{"compound": "Au2CuAs", "space_group": "P4/mmm, no. 123", "method": "PET-MAD-S 1.6 (machine-learned potential)", "remark": "without LO-TO splitting", "ω_max(Γ) [cm⁻¹]": 183}
{"compound": "C7H8N4Se", "space_group": "P21, no. 4", "method": "DSH", "calculated bandgap [eV]": 4.5}
{"compound": "Ca2ScIn3O8", "space_group": "Cm, no. 8", "method": "DFT (PBEsol)", "remark": "doubtful", "mh* (harmonic average over directions) [mₑ]": 2.420}
{"compound": "dolomite CaMgC2O6", "space_group": "R-3, no. 148", "method": "MS1", "remark": "doubtful", "mh* (harmonic average over directions) [mₑ]": 4.242}
{"compound": "In3BAl2Sb6", "space_group": "Pmm2, no. 25", "method": "PET-MAD-S 1.6 (machine-learned potential)", "V/N [A^3/atom]": 30}
{"compound": "Mg2Al", "space_group": "P21/m, no. 11", "method": "DFT (PBEsol)", "K0 [GPa]": 47}
{"compound": "Cs2PdNiH6", "space_group": "P-3m1, no. 164", "method": "DFT (PBEsol)", "enthalpy of formation [eV/atom]": -0.3}
{"compound": "Lu4CuIn3", "space_group": "P4/mmm, no. 123", "method": "PET-MAD-S 1.6 (machine-learned potential)", "V/N [A^3/atom]": 23}
{"compound": "CsEuTe2", "space_group": "P63/mmc", "system": "-2.4% uniaxial strain along [0001]", "method": "DFT (PBEsol)", "V/N [A^3/atom]": 40}
{"compound": "Ti2RhAl5", "space_group": "C2/m, no. 12", "method": "PET-OMat-S (machine-learned potential)", "Hill-averaged shear modulus GH [GPa]": 49.85, "E_VRH [GPa]": 131.5, "VRH Poisson's ratio": 0.319, "aggregate compressional wave velocity VP [km s⁻¹]": 6.516, "shear sound speed (polycrystalline) [km s⁻¹]": 3.359, "Debye temperature from elastic constants [K]": 447.5}
{"compound": "CaNb2S6", "space_group": "C2/m, no. 12", "method": "DFT (PBEsol)", "remark": "doubtful", "mean electronic dielectric constant ε∞": 10.25, "n_avg (long-wavelength limit, mean over directions)": 3.202}
{"compound": "NaS2TaO7", "space_group": "Cmcm, no. 63", "method": "rev-vdW-DF2", "mh* (harmonic average over directions) [mₑ]": 1.201, "50th-percentile optical transition energy [eV]": 7.175}
{"compound": "ZrGe3", "space_group": "Cmcm, no. 63", "method": "PET-MAD-S 1.6 (machine-learned potential)", "remark": "without LO-TO splitting", "ω_max(Γ) [cm⁻¹]": 255}
{"compound": "Pd5Cu", "space_group": "P4/mmm, no. 123", "method": "EAM (force field)", "K0 [GPa]": 180}
{"compound": "Mo3ReS6Te2", "space_group": "Imm2, no. 44", "system": "+1.5% biaxial strain in the (010) plane", "method": "DFT (LDA)", "calculated bandgap [eV]": 0.0}
{"compound": "YFe2CoC", "space_group": "P4/mmm, no. 123", "method": "r2SCAN+rVV10", "density of states N(E) averaged over approximately EF ± 0.2 eV [states/eV per atom]": 0.826, "spin polarisation near the Fermi level [%]": -69.99, "max. atomic spin moment ms [Bohr magnetons]": 2.560}
{"compound": "Pb2AlTaO6", "space_group": "R-3, no. 148", "method": "r2SCAN+rVV10", "crystal density [g/cm³]": 7.781, "nearest-neighbor distance averaged over all atoms [Å]": 1.985, "unit cell dimension a [Å]": 5.156, "unit cell dimension c [Å]": 39.96, "average Pb-site bond length (3 nearest neighbors) [Å]": 2.248}
{"compound": "Hf5Mn4Cu", "space_group": "P4/mmm", "system": "-1.2% uniaxial strain along [110]", "method": "DFT (r2SCAN)", "net spin moment [μB/atom]": 0.2}
{"compound": "InSb", "space_group": "Pmna, no. 53", "system": "+1.5% uniaxial strain along [001]", "measured": "unstrained InSb (F-43m): volume 34.12 Å³/atom (diffraction)", "method": "DFT (r2SCAN)", "V/N [A^3/atom]": 28}
{"compound": "AgSeO3", "space_group": "P21/m", "method": "DFT (PBEsol)", "calculated bandgap [eV]": 0.6}
{"compound": "TlAuSe", "space_group": "Cmcm, no. 63", "system": "on the lattice of KAuSe", "method": "hybrid DFT (HSE06)", "nearest-neighbor distance averaged over all atoms [Å]": 2.704, "average Tl-site bond length (13 nearest neighbors) [Å]": 3.763}
{"compound": "ScZrNO2", "space_group": "I212121, no. 24", "method": "hybrid DFT (HSE06)", "calculated direct band gap [eV]": 3.857, "mh* (harmonic average over directions) [mₑ]": 0.911}
{"compound": "NiSeO4", "space_group": "Cmcm", "method": "PBEsol+DMFT", "remark": "not the ground state", "maximum long-time d-shell magnetic moment in the paramagnetic phase [Bohr magnetons]": 1.872, "maximum equal-time d-shell moment [Bohr magnetons]": 1.909}
{"compound": "RuCoNi2Si8", "space_group": "R-3m, no. 166", "system": "-3% uniaxial strain along [1-100]", "method": "r2SCAN+rVV10", "calculated bandgap [eV]": 0.0}
{"compound": "C12H10Cl2HgN2O4", "space_group": "P-1, no. 2", "method": "r2SCAN+D3(BJ)", "me* [mₑ]": 5.39}
{"compound": "NbCo4Al3", "space_group": "I4/mmm", "system": "+2% biaxial strain in the (001) plane", "method": "PBEsol+DMFT", "maximum long-time d-shell magnetic moment in the paramagnetic phase [Bohr magnetons]": 0.356, "maximum equal-time d-shell moment [Bohr magnetons]": 1.703, "m*/m_band": 1.685}
{"compound": "EuPtAl2", "space_group": "R-3m", "method": "HSE12s", "calculated bandgap [eV]": 0.0}
{"compound": "Ag5Li3", "space_group": "P4/mmm, no. 123", "system": "at 6 GPa", "method": "DFT (PBEsol)", "calculated bandgap [eV]": 0.0}
{"compound": "CuSnCl3", "space_group": "Pm", "method": "HSE06+BSE", "binding energy of the lowest zero-momentum exciton [eV]": 0.709, "excitation energy of the lowest-lying bright excitonic state [eV]": 2.792, "589 nm refractive index with excitonic contributions included": 2.216}
{"compound": "Pt5GaAs", "space_group": "P4/mmm, no. 123", "method": "DFT (LDA)", "reflectance R at λ = 589 nm [%]": 65.33, "index of refraction at 589 nm": 3.951, "extinction coefficient at 589 nm": 4.590, "index of refraction at 193 nm": 2.013, "extinction coefficient at 193 nm": 2.082}
{"compound": "B6PBi3Sb2", "space_group": "P3m1, no. 156", "system": "+2.4% uniaxial strain along [1-100]", "method": "HSEsol", "calculated bandgap [eV]": 0.2}
{"compound": "BiInSe3", "space_group": "R3m, no. 160", "method": "HSE06+D3", "me* [mₑ]": 0.18}